Computed values

BaSr2LaIn4 [R-3m] by r²SCAN => shear modulus 17.5 GPa, Young's modulus 44.7 GPa, Poisson ratio 0.28, density 5.56 g/cm³, hydrostatic bulk modulus 33.4 GPa, universal anisotropy index 2.3
NiTe4O12 [No. 1] by r²SCAN+U => shear modulus 75.0 GPa, Young's modulus 182 GPa, Poisson ratio 0.21, density 6.06 g/cm³, hydrostatic bulk modulus 103 GPa, universal anisotropy index 1.1
BaLa2In2O7 [No. 136] by r²SCAN => shear modulus 56.2 GPa, Young's modulus 148 GPa, Poisson ratio 0.32, density 6.85 g/cm³, hydrostatic bulk modulus 135 GPa, universal anisotropy index 0.07
YPdP [No. 62] by r²SCAN => shear modulus 63.9 GPa, Young's modulus 163 GPa, Poisson ratio 0.28, density 6.98 g/cm³, hydrostatic bulk modulus 121 GPa, universal anisotropy index 0.17
KFeCl3 [No. 62] by r²SCAN+U => shear modulus 14.0 GPa, Young's modulus 35.5 GPa, Poisson ratio 0.27, density 2.80 g/cm³, hydrostatic bulk modulus 25.3 GPa, universal anisotropy index 0.50
Ti2Pt2Cu2InAl [No. 115] by r²SCAN => shear modulus 44.8 GPa, Young's modulus 123 GPa, Poisson ratio 0.38, density 10.4 g/cm³, hydrostatic bulk modulus 169 GPa, universal anisotropy index 5.3
BaTi4(PO4)6 [R-3] by r²SCAN => shear modulus 56.6 GPa, Young's modulus 134 GPa, Poisson ratio 0.18, density 3.23 g/cm³, hydrostatic bulk modulus 63.6 GPa, universal anisotropy index 0.68
CoAlGe [No. 129] by r²SCAN => shear modulus 80.3 GPa, Young's modulus 201 GPa, Poisson ratio 0.25, density 6.24 g/cm³, hydrostatic bulk modulus 131 GPa, universal anisotropy index 0.15
half-Heusler ZrCoSb [F-43m] by r²SCAN => shear modulus 86.2 GPa, Young's modulus 216 GPa, Poisson ratio 0.25, density 8.10 g/cm³, hydrostatic bulk modulus 146 GPa, universal anisotropy index 0.21; vs expt.: Young's modulus = 207 GPa (half-Heusler, polycrystal, spark plasma sintered, PEM), bulk modulus = 135 GPa
Pd4Ag5 [I4/mmm] by r²SCAN => shear modulus 43.7 GPa, Young's modulus 118 GPa, Poisson ratio 0.35, density 11 g/cm³, hydrostatic bulk modulus 136 GPa, universal anisotropy index 1.2
Y2Ag7Al3 [No. 10] by r²SCAN => shear modulus 43.9 GPa, Young's modulus 114 GPa, Poisson ratio 0.30, density 7.29 g/cm³, hydrostatic bulk modulus 97.0 GPa, universal anisotropy index 0.09
VW4Mo3 [No. 71] by r²SCAN => shear modulus 136 GPa, Young's modulus 352 GPa, Poisson ratio 0.30, density 14.4 g/cm³, hydrostatic bulk modulus 288 GPa, universal anisotropy index 0.14
Ti2FeIrSb2 [R3m] by r²SCAN => shear modulus 64.1 GPa, Young's modulus 165 GPa, Poisson ratio 0.29, density 8.76 g/cm³, hydrostatic bulk modulus 131 GPa, universal anisotropy index 0.02
Ti8Zn2C3N3 [No. 164] by r²SCAN => shear modulus 126 GPa, Young's modulus 308 GPa, Poisson ratio 0.22, density 5.30 g/cm³, hydrostatic bulk modulus 184 GPa, universal anisotropy index 0.16
HgCrO4 [P21/c] by r²SCAN => shear modulus 14.9 GPa, Young's modulus 38.0 GPa, Poisson ratio 0.28, density 6.07 g/cm³, hydrostatic bulk modulus 27.1 GPa, universal anisotropy index 0.77; vs expt.: density = 6.14 g/cm³
K3NaSi4 [No. 14] by r²SCAN => shear modulus 10.2 GPa, Young's modulus 25.9 GPa, Poisson ratio 0.26, density 1.71 g/cm³, hydrostatic bulk modulus 18.3 GPa, universal anisotropy index 0.31
SrCa2Au4 [Immm] by r²SCAN => shear modulus 21.0 GPa, Young's modulus 56.0 GPa, Poisson ratio 0.33, density 8.88 g/cm³, hydrostatic bulk modulus 53.2 GPa, universal anisotropy index 0.62
Nb5As4 [No. 87] by r²SCAN => shear modulus 67.1 GPa, Young's modulus 169 GPa, Poisson ratio 0.26, density 7.46 g/cm³, hydrostatic bulk modulus 116 GPa, universal anisotropy index 0.68
Ag6SiO4(SeO4) [No. 141] by r²SCAN => shear modulus 24.4 GPa, Young's modulus 66.7 GPa, Poisson ratio 0.37, density 6.55 g/cm³, hydrostatic bulk modulus 82.5 GPa, universal anisotropy index 0.29
Sc6ZrIn [P4/mmm] by r²SCAN => shear modulus 35.7 GPa, Young's modulus 90.1 GPa, Poisson ratio 0.26, density 4.15 g/cm³, hydrostatic bulk modulus 63.4 GPa, universal anisotropy index 1.6
Sr3CoRuO6 [No. 15] by r²SCAN+U => shear modulus 58.3 GPa, Young's modulus 149 GPa, Poisson ratio 0.28, density 5.78 g/cm³, hydrostatic bulk modulus 113 GPa, universal anisotropy index 0.24
silver metagermanate [No. 19] by r²SCAN => shear modulus 17.4 GPa, Young's modulus 49.0 GPa, Poisson ratio 0.41, density 6.50 g/cm³, hydrostatic bulk modulus 86.9 GPa, universal anisotropy index 0.51
MgZrAg2 [No. 225] by r²SCAN => shear modulus 37.1 GPa, Young's modulus 99.0 GPa, Poisson ratio 0.34, density 7.26 g/cm³, hydrostatic bulk modulus 100 GPa, universal anisotropy index 1.7
HgZnTe2 [Pna21] by r²SCAN+rVV10 => shear modulus 18.2 GPa, Young's modulus 48.3 GPa, Poisson ratio 0.33, density 6.94 g/cm³, hydrostatic bulk modulus 47.3 GPa, universal anisotropy index 0.32